DFT results

r²SCAN predicts that Ca2Au in Cmce (uniaxial [100] strain of +0.5%) has a volume of 34.0 Å³/atom.

SevenNet-0 (machine-learned potential) predicts that Zr2CO in R-3m has a shear modulus (Hill average) of 81.17 GPa, a Young's modulus (Hill average) of 214.0 GPa, an elastic constant C11 of 321.9 GPa, an elastic constant C12 of 147.8 GPa, an elastic constant C13 of 141.5 GPa and an elastic constant C33 of 270.8 GPa.

GGA-PBEsol predicts that MoW2AlN4 in P3m1 (remark: without LO-TO splitting) has a highest zone-center phonon of 790 cm-1.

PBEsol+D3 gives BaSe3 in P-421m a calculated band gap of 0.87 eV. Experimentally, it has a band gap of 1.6 eV (powder, optical absorption edge).

r²SCAN gives BaAgAl3 in I4mm a volume of 23.5 Å³/atom.

PBEsol0 gives Hg2ZnSeTe2 in Imm2 (at 4.5 GPa) a calculated smallest direct gap of 1.088 eV.

r²SCAN predicts that SrHgSi in P6_3/mmc (uniaxial [0001] strain of +2.4%) has a lattice constant c of 9.211 Å, a density of 6.576 g/cm³ and a mean distance to the nearest neighbour of 2.876 Å.

HSE predicts that Ba4Zn in I4/m has a calculated band gap of 0.00 eV.